Calculated properties

Compound  Symmetry  System  observed  Functional  Remark  Result
sphalerite (zinc sulfide)  -  -  a = 5.41 Å (cubic, 300 K), density = 4.087 g/cm³ (cubic (-43m), single crystal)  PBE  -  lattice parameter a 5.452 Å; density 3.995 g cm⁻³; mean nearest-neighbour (NN) spacing 2.361 Å; minimum first-shell coordination distance d<sub>min</sub> of S 2.361 Å; largest S–ligand distance in the first coordination shell 2.361 Å
LiAsBr4  C2/m  -  -  r2SCAN+D3(BJ)  -  theoretical E<sub>g</sub> 2.16 eV
orthorhombic silicon diselenide  -  -  -  r2SCAN+rVV10  -  hole eff. mass (directional harmonic avg.) 1.285 m0
MoSi2  P6222  on the lattice of CrSi2  unstrained MoSi2 (I4/mmm): highest zone-centre phonon = 440 cm⁻¹ (Raman scattering)  PBEsol  without LO-TO splitting  highest-frequency Γ mode without LO–TO splitting 502 cm-1
WZrN<sub>2</sub>  P4/mmm  P = 1.5 GPa  -  PBEsol  -  lattice parameter a 3.118 Å; unit cell dimension c 4.407 Å; density 11.75 g cm⁻³; mean nearest-neighbour (NN) spacing 2.203 Å; minimum first-shell coordination distance d<sub>min</sub> of W 2.203 Å; largest W–ligand distance in the first coordination shell 2.204 Å
Sn2GeC  I212121  +3.6% biaxial strain in the (001) plane  -  PET-OMAD-S (machine-learned potential)  -  volume 21.4 A^3/atom
Ti<sub>4</sub>CN<sub>3</sub>  Pmmm  -  -  PBEsol  -  bulk modulus K 293 GPa
GeSi<sub>4</sub>  Cm  -1% biaxial strain parallel to (100)  -  PBE  -  lattice parameter a 12.96 Å; b lattice parameter 3.872 Å; unit cell dimension c 9.478 Å; density 2.953 g cm⁻³; mean nearest-neighbour (NN) spacing 2.366 Å; minimum first-shell coordination distance d<sub>min</sub> of Ge 2.402 Å